Simulation summary

* MnS (P63mc): DFT-HSE06 calculated lowest direct bandgap 4.02 eV, calculated density 3.25 g/cm^3; vs experimental value: density = 3.248 g/cm³ (wurtzite)
* CNBr3 (Pnma): HSE06+D3 calculated lowest direct bandgap 4.76 eV, calculated density 3.21 g/cm^3
* NaMgF3 (Pnma): DFT-HSE06 calculated lowest direct bandgap 9.56 eV
* Gd3O2Cl5 (P21/m): r2SCAN+rVV10 calculated lowest direct bandgap 3.57 eV
* CsHg2Se3 (C2): r2SCAN+rVV10 calculated lowest direct bandgap 1.05 eV
* barium zinc tantalum oxide (P63/mmc): r2SCANh calculated lowest direct bandgap 4.89 eV, calculated energy gap including spin-orbit interaction 4.81 eV, calculated density 7.63 g/cm^3, decomposition energy (negative if stable) 34 meV per atom; vs experimental value: Ba3ZnTa2O9 (1:2 ordered hexagonal perovskite, P-3m1): density = 7.92 g/cm³ (theoretical density from lattice parameters)
* Tl2ThF6 (P-62m): DFT-HSE06 calculated lowest direct bandgap 4.77 eV
* AgF3 (R-3c): DFT-HSE06 calculated lowest direct bandgap 2.38 eV, calculated density 4.49 g/cm^3
* NiSn(BO3)2 (R-3): r2SCAN+U calculated lowest direct bandgap 4.28 eV
* NdSmO3 (Ibca): DFT-HSE06 (remark: 4f levels left out) calculated lowest direct bandgap 5.17 eV
* Pt2SBr2 (I-4m2): HSE06+D3 calculated lowest direct bandgap 2.65 eV, calculated density 8.72 g/cm^3
* Ba2LuO3F (Pnma): HSEsol calculated lowest direct bandgap 4.90 eV, calculated density 6.99 g/cm^3, decomposition energy (negative if stable) 10 meV per atom
* NaAlCrF6 (P42nm): r2SCAN+U calculated lowest direct bandgap 1.74 eV
* iodine(III) chloride (P-1): DFT-HSE06 calculated lowest direct bandgap 2.65 eV
* SiAsH5 (Cmc21): DFT-HSE06 calculated lowest direct bandgap 5.24 eV
* KNaPdTe2 (Imm2): DFT-HSE06 calculated lowest direct bandgap 1.71 eV
* Cs2CaYBr6 (P-3m1): DFT-HSE06 calculated lowest direct bandgap 1.59 eV
* Cu3Mo2O8(OH)2 (P-1): DFT-r2SCAN calculated lowest direct bandgap 1.28 eV
* CsAgCl2 (P4/mbm): DFT-HSE06 calculated lowest direct bandgap 3.75 eV
* Cu2Mg2Se2S (R3m): HSEsol calculated lowest direct bandgap 1.72 eV, calculated density 4.59 g/cm^3, decomposition energy (negative if stable) 70 meV per atom
* NiIrPS3 (Pmn21): r2SCAN+rVV10 calculated lowest direct bandgap 0.56 eV
* calcium manganese oxide (R-3): r2SCAN+rVV10 calculated lowest direct bandgap 2.54 eV; vs experimental value: CaMnO3 (Pnma): band gap = 1.55 eV (onset of optical conductivity)
* Ca2AgBiS4 (Cmmm): DFT-HSE06 calculated lowest direct bandgap 2.55 eV
* Pb2Bi2Te5 (P-3m1): DFT-HSE06 calculated lowest direct bandgap 1.01 eV